[DFT (r2SCAN)] LiFeF₄ (Cmmm), +1.6% uniaxial strain along [100], other dimensions held: magnetic moment = 0.0 μB/atom
[SevenNet-l3i5 (machine-learned potential)] MoPt2Au (P4/mmm), on the lattice of MoPt2Cu (remark: without LO-TO splitting): highest zone-center phonon = 316 cm-1
[hybrid DFT (HSE06)] BiNbO4 (Cmc21), +0.75% uniaxial strain along [010]: calculated band gap = 3.7 eV [observed: unstrained BiNbO4 (phase not stated): band gap = 2.6 eV]
[DFT-LDA] CdZn₂S₂Te (P3m1): elastic constant C33 = 117.0 GPa, elastic constant C44 = 21.76 GPa, Poisson's ratio (Hill average) = 0.328, longitudinal speed of sound in a polycrystal = 4.388 km/s, transverse speed of sound in a polycrystal = 2.220 km/s, elastic Debye temperature = 258.9 K
[AM05] GaAs (P6₃/mmc): density of states within about 0.2 eV of the Fermi level = 0.424 states/eV per atom
[DFT (PBEsol)] Mg₃Zn₅S₅Se₃ (P3m1): hole mass (harmonic mean over directions) = 0.391 m_e, shear modulus (Hill average) = 24.80 GPa, Young's modulus (Hill average) = 65.97 GPa, elastic constant C11 = 101.3 GPa, elastic constant C12 = 51.56 GPa
[hybrid DFT (HSE06)] cubic BaFeO₃, -1.2% biaxial strain in the (111) plane: magnetic moment = 0.8 μB/atom [observed: unstrained BaFeO3 (cubic perovskite, Pm-3m): saturation moment per atom = 0.7 μB (powder, in a saturating field, magnetisation)]
[TPSSh] SrPbSSe (P4/mmm): calculated band gap = 1.4 eV